Computed values

At the WC level, tetragonal Co2FeMn (P4mm) (+1% uniaxial strain along [100]) (remark: doubtful) shows an average volume per atom of 11 Å³/atom. As measured, AlHO2 (diaspore, Pnma) has a density of 3.38 g/cm³ (X-ray density). At the PBEsol level, pyrite-type AlHO2 (started as P213) shows a calculated density of 3.684 g/cm³, an average nearest-neighbor distance of 1.380 Å, an a of 4.764 Å and a minimum Al–neighbor distance d_min of 1.954 Å. At the r2SCAN level, Hf3ZrN4 (Imm2) (-2% uniaxial strain along [010]) shows an a of 3.158 Å, a lattice parameter b of 10.64 Å, a cell parameter along the c axis of 5.472 Å, a calculated density of 12.32 g/cm³, an average nearest-neighbor distance of 2.245 Å and a shortest Hf nearest-neighbour distance of 2.239 Å. According to r2SCAN, tetragonal Al2CoRu (P4/mmm) has a mean density of states in a window of roughly ±0.2 eV centred on EF of 0.484 states/eV per atom and an average band velocity magnitude at EF of 4.452 10⁵ m/s. At the LDA level, tetragonal O4TiV (I-4m2) (started as Imm2) (remark: doubtful: it includes the strain energy of another functional's geometry) shows an enthalpy of formation of -3.0 eV/atom. According to MACE-MPA-0+D3(BJ) (machine-learned potential), In3GaSb4 (Pm) has an enthalpy of formation of -0.1 eV/atom. According to PBEsol, monoclinic Cd3Ni3Te4 (Pm) has a calculated bandgap of 0.0 eV. Experimentally, NaNO3 (R-3c) has a volume of 12.48 Å³/atom (293 K, diffraction). At the LDA level, rhombohedral sodium nitrate (NaNO3) (R32) shows an average volume per atom of 12 Å³/atom. At the SevenNet-0 (machine-learned potential) level, orthorhombic S2Se3Te3Zn8 (Pmm2) shows an average volume per atom of 22 Å³/atom. According to PBE, rhombohedral GeMg2O6Ti (R3) (+1% biaxial strain in the (0001) plane, other dimensions held) has a calculated bandgap of 3.1 eV. At the MACE-MPA-0 (machine-learned potential) level, orthorhombic CoW5 (Cmmm) (at 7.5 GPa) shows an average volume per atom of 15 Å³/atom. At the PBE level, tetragonal IrO6Sr2V (I4/m) shows a calculated minimum direct band gap of 0.202 eV. According to PBEsol, tetragonal vanadyl molybdate (VMoO5) (I4mm) has a mean density of states in a window of roughly ±0.2 eV centred on EF of 0.287 states/eV per atom. At the r²SCAN+rVV10 level, TaP (P-6m2) (-2.25% biaxial strain in the (11-20) plane) shows a mean density of states in a window of roughly ±0.2 eV centred on EF of 0.144 states/eV per atom. According to r²SCAN+D3(BJ), orthorhombic Mo2S3Se (Imm2) has an a of 3.201 Å, a lattice parameter b of 25.05 Å, a cell parameter along the c axis of 5.542 Å, a calculated density of 5.485 g/cm³ and an average nearest-neighbor distance of 2.420 Å. At the r2SCAN level, monoclinic CSi4Sn3 (Pm) (+1.6% uniaxial strain along [100]) shows a longest Si bond length in the first coordination shell of 2.715 Å and a mean transverse normal strain of -0.466 %.